crystal; symmetry; case; method; result; experimental value
Al₅As₆Ga; No. 25; +2% uniaxial strain along [010], other dimensions held; DFT-PBEsol; "average nearest-neighbor distance ⟨dNN⟩ 2.468 angstrom; d_min(As–first shell) 2.467 angstrom; maximum first-shell bond length around arsenic 2.485 angstrom"; -
wurtzite FH₄N; -; -; DFT-PBE; mean atomic volume 10 Å^3/atom; volume = 10.17 Å³/atom (diffraction)